{"compound": "monoclinic BiCsO2", "space_group": "C2/c, #15", "method": "HSE", "computed smallest valence-to-conduction band separation at the same k-point [eV]": 3.40, "computed electronic band gap Eg with SOC included [eV]": 3.32}
{"compound": "ZrIn", "space_group": "P4/mmm", "method": "r²SCAN", "magnetic moment [μB per atom]": 0.00}
{"compound": "rhombohedral InTe", "space_group": "R3m, #160", "system": "temperature: 300", "method": "Boltzmann equation in PET-MAD, on a structure that the potential relaxed and DFT didn't", "coherence (tunnelling) conductivity normalised to total κL at 300 K (BTE, MLIP force constants) [%]": 0.44, "four-phonon scattering fraction for heat-carrying phonons at 300 K (BTE, MLIP) [%]": 16.2, "phonon MFP at 50% of cumulative κL at 300 K from the Boltzmann transport equation with an MLIP [nm]": 86.5, "lattice thermal conductivity κa at 300 K (Boltzmann transport, ML potential) [W/(m·K)]": 7.71, "b-axis lattice thermal conductivity at 300 K (machine-learned interatomic potential, phonon BTE) [W/(m·K)]": 7.71, "phonon thermal conductivity along the c axis at 300 K from the BTE with an ML potential [W/(m·K)]": 0.91, "measured": "InTe (I4/mcm): thermal conductivity 1 W/(m K) (300 K), thermal conductivity 1.2 W/(m K) (single crystal, along c, 300 K, less the electrons' part, PPMS thermal transport option)"}
{"compound": "tetragonal Cl4CuNd", "space_group": "I4_1/a, #88", "method": "r²SCAN+rVV10", "modulus of rigidity [GPa]": 19, "tensile modulus [GPa]": 52}